Q: What does PBE0 give for the cesium iodide CsI (space group P6₃/mmc, #194) (at 1 GPa)?
A: The calculated Eg is 5.59 eV.
As measured, CsI (Pm-3m) at ambient pressure has a band gap of 6.4 eV (host lattice of activated phosphor).

Task: estimate the PBE result for ordered Si₀.₅Sn₀.₅ (space group R3m, #160).
Answer: calculated Eg 0.38 eV

Task: estimate the GW (G0W0@PBE) result for orthorhombic GeS (space group Pnma, #62).
Answer: calculated Eg 1.40 eV
As measured, it has a band gap of 1.59 eV (single crystal, room-temperature absorption).

Task: estimate the PBEsol result for SnSi2Ge3 (space group Imm2) (-2% uniaxial strain along [010]).
Answer: calculated Eg 0.26 eV